Calculated properties

compound	symmetry	system	method	remark	result	measured
HgCdMgSe$_{3}$	C222$_{1}$, #20	-	r2SCAN+D4	-	theoretical minimum direct band gap 1.041 eV	-
Al$_{5}$Ga$_{3}$N$_{7}$Sb	P3m1, #156	-	r2SCAN+D3(BJ)	-	DOS within ~0.4 eV of E$_{F}$ 0.067 states/eV per atom	-
Mn2CoGe	P4/mmm	-	HSE06	doubtful: it relaxed to a cell whose proportions differ from the given one's by over 8%	DOS within ~0.2 eV of E$_{F}$ 0.285 states/eV per atom; electron spin polarization in an energy window around E$_{F}$ -10.47 %; max. atomic spin moment m$_{s}$ 4.236 μB	-
Pd$_{9}$Co$_{2}$Mg	I4/mmm, #139	-	PBEsol	-	E$_{form}$ -0.1 eV atom⁻¹	-
Zn$_{4}$O$_{3}$S	I$\bar{4}$2m, #121	-0.8% [110] uniaxial strain	HSE06	-	theoretical energy band gap 2.3 eV	-
In$_{4}$Au$_{5}$AgSb$_{4}$	P$\bar{1}$, #2	biaxial ε$_{∥}$ = +1%, (100) plane	MACE-MPA-0 (machine-learned potential)	-	E$_{strained}$ − E$_{unstrained}$ 0.894 meV/atom; average of the two in-plane principal stresses (tension taken as positive) 0.583 GPa	-
beta-molybdenum disilicide	P6$_{2}$22, #180	+1.5% [0001] uniaxial strain	Hartree-Fock	-	theoretical energy band gap 5.5 eV	-
B2 ScAg	Pm-3m	-	PET-OMAD-S (machine-learned potential)	-	atomic volume 19 Å³ per atom	volume 19.86 Å³/atom (diffraction)